| crystal | space group | case | method | remark | result | experiment |
|---|---|---|---|---|---|---|
| SnSiGe2 | Pmm2 | -3% biaxial strain in the (010) plane, other dimensions held | GFN1-xTB (tight binding) | - | energy relative to the unstrained cell 23.06 meV/atom; mean in-plane stress, positive in tension -5.058 GPa | - |
| half-Heusler LiZnN | - | - | PBE+D3 | without LO-TO splitting | highest zone-center phonon frequency 531 cm⁻¹ | - |
| ordered AlP0.5As0.5 | R3m, no. 160 | ε_biax = -3.6% in the (11-20) plane, all other strains zero | PBEsol | without LO-TO splitting | highest zone-center phonon frequency 459 cm⁻¹ | - |
| MoPtSi | F-43m, no. 216 | - | PBEsol | without LO-TO splitting | highest zone-center phonon frequency 260 cm⁻¹ | - |
| HfZr2NbO8 | Pmm2 | +1.6% uniaxial strain along [001], other dimensions held | PBE | - | energy relative to the unstrained cell 1.926 meV/atom; uniaxial stress, positive in tension 3.621 GPa | - |
| CoFe2O4 | Fd-3m, no. 227 | ε_biax = +1.5% in the (001) plane, all other strains zero | LAK | doubtful | energy relative to the unstrained cell -176.5 meV/atom; mean in-plane stress, positive in tension 5.694 GPa | - |
| AlTaO4 | C2/c, no. 15 | - | PBEsol | - | calculated band gap 3.2 eV | - |
| ordered Cd0.5Zn0.5O | P3m1, no. 156 | sheared by +3% between the [0001] and [1-100] axes | PBE0 | doubtful: it includes the strain energy of another functional's geometry | energy relative to the unstrained cell 1.002 meV/atom | - |
| NbZrC | P3m1, no. 156 | - | PBE | - | density 7.018 g/cm³; mean distance to the nearest neighbour 2.236 Å; lattice constant a 3.213 Å; lattice constant c 5.192 Å; mean distance from the Zr site to its 3 nearest neighbours 2.304 Å | - |
| K2MgZrO4 | F-43m, no. 216 | - | PBEsol | - | calculated band gap 2.0 eV | - |
| fcc Ir | - | - | LDA | - | bulk modulus 404 GPa | bulk modulus 371 GPa (fcc, 298 K, annealed) |
| Sr2TiRuO6 | I4/m, no. 87 | - | PBE | - | lowest optical phonon at the zone centre (negative if imaginary) 30.42 cm⁻¹ | - |
| beta-Li2SO4 | - | - | HSE06@PBE | - | calculated band gap 7.9 eV | - |
| ordered Hg0.5Zn0.5Se0.5Te0.5 | R3m, no. 160 | - | LDA | - | lowest optical phonon at the zone centre (negative if imaginary) 23.90 cm⁻¹ | - |
| simple cubic Bi | - | - | r²SCAN+rVV10 | - | density of states within about 0.2 eV of the Fermi level 0.526 states/eV per atom; mean Fermi velocity 17.84 10⁵ m/s | - |
| ZrGa2-type TiAl2 | - | biaxially strained by -1.2% in the (001) plane | PET-OMAD-S (machine-learned potential) | - | volume 15 Å³ per atom | unstrained TiAl2 (Cmmm): volume 16.09 Å³/atom (diffraction) |